DFT results

crystal & symmetry & case & experimental value & method & remark & result \\
\hline
Li2Ca4ZnCd & R-3m, #166 & under biaxial strain of -3% in the (0001) plane & - & DFT-PBEsol & - & strain normal to the (0001) plane 1.953 % \\
HfZrSe2Te2 & - & two-dimensional (2D) nanosheet, +2.4% in-plane biaxial strain & - & DFT (LDA) & - & density of states within about 0.2 eV of the Fermi level 0.166 states/eV per atom; energy relative to the unstrained cell 8.687 meV/atom; mean in-plane stress, positive in tension 1.515 N/m \\
FePtPdNi & Pmmm, #47 & - & - & DFT-PBE & - & lattice constant a 3.668 Å; lattice constant b 3.845 Å; lattice constant c 3.871 Å; density 12.65 g/cm³; mean distance to the nearest neighbour 2.657 Å \\
GaAl2N3 & P3m1 & +4.5% shear strain between [11-20] and [1-100] & GaAl2N3 (alloy, P63mc): band gap 4.87 eV (film, optical transmittance and reflectance) & HSE06@PBE & - & computed band gap 4.11 eV \\
InBP2 & R3m, #160 & - & - & DFT-PBE & doubtful: so small a gap may close between the k-points & computed band gap 0.02 eV \\
Ge3SiC2 & P3m1 & at 0.5 GPa & - & DFT-r2SCAN & - & volume 15.5 Å³/atom \\
anatase-type zirconium(IV) oxide & - & under biaxial strain of -1.5% in the (001) plane & unstrained ZrO2 (P21/c): volume 11.88 Å³/atom (diffraction) & DFT-PBE & - & volume 14.3 Å³/atom \\
SiSn & P3m1, #156 & - & - & GFN1-xTB (tight binding) & - & volume 27.3 Å³/atom \\
InRh & Pm-3m, #221 & in the unit cell of MgRh & - & DFT-PBEsol & - & mean distance to the nearest neighbour 2.671 Å; mean distance from the In site to its 8 nearest neighbours 2.671 Å \\
Cu4NH & P-43m, #215 & - & - & DFT-PBEsol & - & density 7.022 g/cm³; mean distance to the nearest neighbour 1.656 Å; lattice constant a 3.993 Å; mean distance from the H site to its 4 nearest neighbours 1.620 Å \\
YScIn2N4 & Cm, #8 & under biaxial strain of -1% in the (100) plane & - & DFT-r2SCAN & - & computed band gap 1.68 eV \\
MgCdZnO3 & P3m1, #156 & +1.5% uniaxial strain parallel to [1-100] & - & WC & doubtful & hole mass (harmonic mean over directions) 1.097 m_e \\
RuCu & C2/m & - & - & revTPSS & - & density of states within about 0.2 eV of the Fermi level 0.840 states/eV per atom; mean Fermi velocity 3.264 10⁵ m/s \\
Ca2SrP2O8 & R-3m, #166 & +1.2% uniaxial strain parallel to [0001] & - & DFT-PBEsol & - & energy relative to the unstrained cell 0.914 meV/atom; uniaxial stress, positive in tension 2.132 GPa \\
GaAlP2 & R3m, #160 & (11-20) biaxial strain, ε∥ = +3%, ε⊥ = 0 & - & PBE+D3(BJ) & - & hole mass (harmonic mean over directions) 0.252 m_e \\
Si2GeO6 & C222, #21 & (001) biaxial strain, ε∥ = +1.6%, ε⊥ = 0 & - & HSE06@PBE & - & computed smallest direct gap 6.452 eV \\
FeCoPdCu & Pmmm, #47 & - & - & SevenNet-l3i5 (machine-learned potential) & doubtful: it relaxed to a cell whose proportions differ from the given one's by over 8%; without LO-TO splitting & highest zone-center phonon frequency 241 cm-1 \\
Cd2Zn3S5 & R3m, #160 & under biaxial strain of +3.6% in the (0001) plane & - & DFT-PBEsol & - & strain normal to the (0001) plane -2.564 % \\
Ga2AlN3 & P63mc & -3% biaxial strain in the (10-10) plane, other dimensions held & Ga2AlN3 (alloy, P63mc): band gap 4.09 eV (film, photoluminescence peak) & HSE06@PBE & - & computed band gap 4.29 eV \\
EuOs4Sb12 & Im-3 & +1% uniaxial strain along [111] & - & CHGNet 0.3.0 (machine-learned potential) & - & volume 24.8 Å³/atom \\
Ba3Bi2O6 & I4/mmm, #139 & - & - & DFT-PBEsol & - & density 7.328 g/cm³; mean distance to the nearest neighbour 2.314 Å; lattice constant a 4.555 Å; lattice constant c 20.23 Å; mean distance from the Bi site to its 5 nearest neighbours 2.244 Å \\
CdZn4SSe4 & Imm2 & +1.2% shear strain between [001] and [100] & - & DFT-PBEsol & - & computed band gap 1.13 eV \\
Pb3Sn & P-4m2, #115 & - & - & DFT-PBE & - & formation energy 0.21 eV/atom \\
HfZrC2 & R-3m, #166 & - & - & DFT-PBE & - & density of states within about 0.2 eV of the Fermi level 0.147 states/eV per atom \\
CeGa2Al2 & I4/mmm, #139 & - & - & DFT-PBE & - & lattice constant a 4.190 Å; lattice constant c 11.26 Å; density 5.605 g/cm³; mean distance to the nearest neighbour 2.691 Å \\
NiCo2Si3 & P4/mmm, #123 & in the unit cell of RuCo2Si3 & - & DFT-PBEsol & - & density of states within about 0.2 eV of the Fermi level 0.664 states/eV per atom; Drude plasma energy (mean over directions) 4.796 eV; Drude plasma energy (in the basal plane) 5.331 eV; Drude plasma energy (along c) 3.489 eV; resistivity times mean free path, ρλ (mean over directions) 9.203 10⁻¹⁶ Ω m²; resistivity times mean free path, ρλ (in the basal plane) 7.332 10⁻¹⁶ Ω m² \\
rock-salt zinc monoxide & - & - & ZnO (zincite, P63mc): formation enthalpy -348.28 kJ/mol (298 K) & SevenNet-0 (machine-learned potential) & doubtful: it includes the strain energy of another functional's geometry & formation energy -1.33 eV/atom \\
ZrNF (zirconium nitride fluoride) & P-43m, #215 & - & - & DFT-PBE & doubtful: it includes the strain energy of another functional's geometry & formation energy -2.42 eV/atom \\
LiDyPCl & R3m, #160 & - & - & PBE+D3(BJ) & - & net magnetic moment 1.25 μB/atom \\
Cu3Au-type Pt3Ni & - & under biaxial strain of +1% in the (001) plane & - & SevenNet-l3i5 (machine-learned potential) & - & volume 14.7 Å³/atom \\
zinc-blende beryllium telluride & - & - & - & revPBE & - & volume 22.7 Å³/atom \\
MgZn3O4 & P3m1, #156 & - & - & DFT-PBEsol & - & formation energy -1.80 eV/atom \\